h-BN (P63/mmc), +1.6% uniaxial strain along [1-100]
functional: GW (G₀W₀@PBE)
theoretical VBM–CBM gap: 5.0 eV
measured: unstrained BN (hexagonal, P63/mmc): band gap 6.4 eV (approximate)

omega-Zr
functional: CHGNet 0.3.0 (machine-learned potential)
atomic volume: 23 Å3/atom
measured: Zr (Im-3m): volume 23.72 Å³/atom (diffraction)

HfSTe, 2D slab, biaxial strain ε∥ = +0.75%
functional: PBEsol
remark: without LO-TO splitting
highest optical phonon frequency at Γ: 301 cm^-1

indium aluminum phosphide (InAlP2) (P-4m2), +1% (001) biaxial strain, out-of-plane dimension fixed
functional: PBE
remark: without LO-TO splitting
highest optical phonon frequency at Γ: 386 cm^-1